Computed values

crystal  space group  case  theory  remark  result  experiment
Pb3O4  Pbam  -0.75% biaxial strain in the (100) plane  r²SCAN  without LO-TO splitting  highest zone-center phonon frequency 521 cm-1  unstrained Pb3O4 (minium, P42/mbc): highest zone-centre phonon = 548 cm⁻¹ (powder, 295 K, micro-Raman)
RhCu2Al  P4/mmm  -  PBEsol  -  elastic Debye temperature 447.7 K  -